First-principles data

When CuAu-ordered Ga₂PAs is calculated with DFT (PBEsol), the volume is 21.3 Å³ per atom. When BaMgIn₃ (space group I4̄m2) (at 2 GPa) is calculated with DFT (PBEsol), the volume is 27.1 Å³ per atom. We ran MACE-MPA-0 (machine-learned potential) on In₂WO₆ (space group I4̄2m) and found that its volume is 13.6 Å³ per atom. When Ga4InAs2Sb3 (space group Imm2) is calculated with DFT (r2SCAN), the volume is 27.5 Å³ per atom. When LiBC (space group P63/mmc) is calculated with DFT (PBEsol), the volume is 7.5 Å³ per atom. We ran PET-OMat-S+D3(BJ) (machine-learned potential) on Sr₂BiSbO₄BrCl (space group Pm) (at 4 GPa) and found that its volume is 20.2 Å³ per atom. We ran SG4 on Hg₂Ge₂PAs₃ (space group C2) (-1% biaxial strain in the (001) plane) and found that its volume is 23.9 Å³ per atom. We ran MACE-MPA-0 (machine-learned potential) on Co5Si (space group P-3m1) and found that its volume is 10.9 Å³ per atom. When NaHCl₂ (space group Pnnm) is calculated with DFT (r2SCAN), the volume is 20.5 Å³ per atom. We ran MACE-MPA-0 (machine-learned potential) on Ba3Cu4Sb4 (space group C2/m) and found that its volume is 27.2 Å³ per atom. When HfTi4C5 (space group R-3m) (+3% uniaxial strain along [11-20]) is calculated with DFT (PBEsol), the volume is 10.6 Å³ per atom. We ran rev-vdW-DF2 on SrBi₂O₄ (space group C2/m) (at 1 GPa) and found that its volume is 17.6 Å³ per atom. When Cd₂Sn₃O₈ (space group C2/m) is calculated with DFT (PBEsol), the volume is 13.7 Å³ per atom. When Nb₂Ag (space group I4/mmm) is calculated with MACE-MPA-0 (machine-learned potential), the volume is 18.0 Å³ per atom. We ran DFT (r2SCAN) on D022 VPd3 (space group I4/mmm) and found that its volume is 14.5 Å³ per atom. Experimentally, it has a volume of 14.34 Å³/atom (diffraction). We ran DFT (r2SCAN) on BaTa₄C₆ (space group P4/mmm) (+2% uniaxial strain along [110]) and found that its volume is 15.2 Å³ per atom. We ran DFT (PBEsol) on Cr₂Ru₃Sn (space group P4/mmm) and found that its volume is 13.9 Å³ per atom. We ran HSE06+D3 on C₆HBr₂N₃O₆ (space group C2) (at 1.5 GPa) and found that its volume is 13.2 Å³ per atom. Experiment gives C6HBr2N3O6 (C2) at ambient pressure a volume of 14.61 Å³/atom (296 K, diffraction). We ran GAM on Ba₅AuZn₄ (space group P4/mmm) and found that its volume is 37.2 Å³ per atom. When Pb₃Sn₂Se₂Te₃ (space group C2/m) is calculated with hybrid DFT (HSE06), the volume is 31.4 Å³ per atom. When Ga13P2 (space group R-3m) is calculated with PET-MAD-S 1.6 (machine-learned potential), the volume is 22.9 Å³ per atom. When CaRuPb2O6 (space group R-3) is calculated with DFT (r2SCAN), the volume is 13.8 Å³ per atom. When C₁₇H₁₀FN₃O₂ (space group P1̄) (at 4.5 GPa) is calculated with PET-OMat-S+D3(BJ) (machine-learned potential), the volume is 8.2 Å³ per atom. Measurements on C17H10FN3O2 (P-1) at ambient pressure find a volume of 10.26 Å³/atom (293 K, diffraction). We ran DFT (r2SCAN) on GaAl2Bi3 (space group P3m1) and found that its volume is 32.2 Å³ per atom. We ran PET-MAD-S 1.6 (machine-learned potential) on gallia (space group C2/m) and found that its volume is 11.0 Å³ per atom. We ran PET-OMat-S (machine-learned potential) on Zr₈V (space group I4/mmm) and found that its volume is 22.0 Å³ per atom. When Li2PbGeSe4 (space group I-42m) is calculated with PET-OMat-S (machine-learned potential), the volume is 24.6 Å³ per atom. We ran DFT (PBEsol) on Mg₂Y₃ (space group P4/mmm) (at 6 GPa) and found that its volume is 24.4 Å³ per atom. When InBiS₂ (space group R3̄m) (+2.4% biaxial strain in the (0001) plane) is calculated with optPBE-vdW, the volume is 27.8 Å³ per atom. We ran MACE-MPA-0 (machine-learned potential) on BaYPdNiO₅ (space group P4mm) (at 2.5 GPa) and found that its volume is 13.3 Å³ per atom. When W2Mo5 (space group I4/mmm) is calculated with DFT (PBEsol), the volume is 15.4 Å³ per atom. When HfMnCoRh (space group F4̄3m) is calculated with MACE-MPA-0 (machine-learned potential), the volume is 14.9 Å³ per atom.